DFT results

Mn2PBr in R3m was studied in GGA-PBE (remark: not the ground state), where its lattice constant a equals 4.042 Å, its lattice constant c equals 21.70 Å, its density equals 3.583 g/cm³, its mean distance to the nearest neighbour equals 2.432 Å, its shortest distance from P to its first shell of neighbours equals 2.350 Å and its longest distance from P to its first shell of neighbours equals 2.365 Å. Within LDA, CoSb6Te2 in P-62m (using the CoAs6Te2 cell parameters) (remark: doubtful) is found to have a density of states at the Fermi level of 0.731 states/eV per atom. Within SevenNet-0 (machine-learned potential), NaLiP2F12 in R-3m (remark: without LO-TO splitting) is found to have a highest zone-center phonon frequency of 854 cm-1. Within PET-OMat-S (machine-learned potential), alpha-silicon nitride in P31c (biaxial ε_∥ = +0.8%, (10-10) plane) is found to have a volume of 10.8 Å³/atom. Measurements on unstrained Si3N4 (P31c) find a volume of 10.49 Å³/atom (diffraction). L12 MnPt3 in Pm-3m (at 3 GPa) was studied in r²SCAN, where its density of states within about 0.2 eV of the Fermi level equals 0.701 states/eV per atom, its mean Fermi velocity equals 4.812 10⁵ m/s, its spin polarisation near the Fermi level equals 21.68 % and its largest spin moment on one atom equals 4.028 μB. Experiment gives MnPt3 (Pm-3m) at ambient pressure an ordered moment of 3.6 μB (for Mn, 77 K, neutron diffraction with magnetization). Within GGA-PBEsol, DyCeFe2Si2 in P4mm (biaxial ε_∥ = +1%, (001) plane) is found to have a volume of 17.4 Å³/atom. AIS (AgInS2) in I-42d (using the AgInSe2 cell parameters) was studied in GGA-PBE, where its bulk modulus equals 24 GPa. Experimentally, unstrained AgInS2 (chalcopyrite, I-42d) has a bulk modulus of 54.1 GPa. lithium aluminum telluride (LiAlTe2) in R3m was studied in GGA-PBE, where its lowest optical phonon at the zone centre (negative if imaginary) equals 40.18 cm⁻¹. Within GGA-PBEsol, PZT 50/50 (Pb2ZrTiO6) in Pmm2 (biaxial ε_∥ = +0.8%, (001) plane) is found to have a lattice constant a of 4.044 Å, a lattice constant b of 8.004 Å, a lattice constant c of 4.216 Å, a density of 7.903 g/cm³, a mean distance to the nearest neighbour of 2.040 Å and a shortest distance from Pb to its first shell of neighbours of 2.475 Å. Within PBE+D3(BJ), cadmoselite (cadmium selenide) is found to have an elastic constant C44 of 11.37 GPa. In the lab, it shows a C44 of 13.2 GPa. cubic barium titanium oxide was studied in SevenNet-0+D3(BJ) (machine-learned potential), where its volume equals 12.9 Å³/atom. Measurements on it find a volume of 12.86 Å³/atom (diffraction). Within GGA-PBE, Zr2TiVSi4 in Pmmm (pressurized to 2.5 GPa) is found to have a density of states within about 0.2 eV of the Fermi level of 0.534 states/eV per atom. HfGeSi4P8 in I-4 was studied in GGA-PBEsol, where its formation energy equals -0.09 eV/atom. Within MACE-MPA-0 (machine-learned potential), CuAlSn2O6 in Pmm2 is found to have a volume of 12.0 Å³/atom. ordered W0.75Mo0.25O3 in I4mm (uniaxial [110] strain of +2%) was studied in LDA, where its uniaxial stress, positive in tension equals 4.363 GPa. Within GGA-PBE, n = 2 Ruddlesden–Popper Sr3Ti2O7 is found to have a calculated smallest direct gap of 2.193 eV. Within MACE-MPA-0 (machine-learned potential), gallium orthophosphate (GaPO4) in I-4 (uniaxial [110] strain of +2.4%) is found to have an energy relative to the unstrained cell of 1.031 meV/atom and a uniaxial stress, positive in tension of 0.875 GPa. Pt4GeV in P-6m2 (-2.4% biaxial strain in the (0001) plane) was studied in AM05, where its volume equals 14.4 Å³/atom. Within GGA-PBEsol, SbInS2 in P-6m2 is found to have a calculated band gap of 0.00 eV. An atomically thin sheet of Al4N3Cl3 (using the Ga4N3Cl3 cell parameters) was studied in GGA-PBE, where its calculated band gap equals 2.73 eV. Within r²SCAN+rVV10, BaSn3O4 in Cm is found to have a calculated band gap of 0.99 eV. Within LDA, PbSnSTe in C2/m (uniaxial [010] strain of -0.5%) is found to have an energy relative to the unstrained cell of 0.131 meV/atom and a uniaxial stress, positive in tension of -0.293 GPa. palladium(II) sulfide (PdS) in P63/mmc was studied in GGA-PBEsol, where its volume equals 15.7 Å³/atom. As measured, PdS (P42/m) has a volume of 17.08 Å³/atom (diffraction). Co2PtNi5 in P4/mmm was studied in GGA-PBE, where its density of states within about 0.2 eV of the Fermi level equals 1.443 states/eV per atom, its spin polarisation near the Fermi level equals -76.71 % and its largest spin moment on one atom equals 1.706 μB.